CuPt-ordered Ga2PAs (space group R3m), (11-20) surface, 3.9 Å film | LDA | theoretical band-gap energy 1.64 eV [experiment: bulk Ga2PAs (alloy, F-43m): band gap = 2.0 eV (300 K)]
TaNbWVO8 (space group Pm) | SevenNet-l3i5 (machine-learned potential) (remark: doubtful: it relaxed to a cell whose proportions differ from the given one's by over 8%) | highest Γ-point phonon frequency of the simulation cell 724.2 1/cm | enthalpy of mixing ΔH_mix from the P2/m end members Nb2WVO8 and Ta2WVO8 -0.316 meV per atom